{"compound": "m-lithium zirconium oxide", "experimental value": "a = 5.422, b = 9.022, c = 5.419 Å (neutron powder diffraction, on the paper's own axes)", "method": "vdW-DF-cx", "lattice constant a [Å]": 5.340, "cell length b [Å]": 9.061, "cell parameter along the c axis [Å]": 5.370, "crystallographic angle β [degrees]": 111.36}
{"compound": "CsCl-type PdIn", "experimental value": "formation enthalpy = -122.8 kJ/mol (powder, 320 K, liquid-tin solution calorimetry)", "method": "revPBE+D3", "formation energy from the elements [eV atom⁻¹]": -0.54}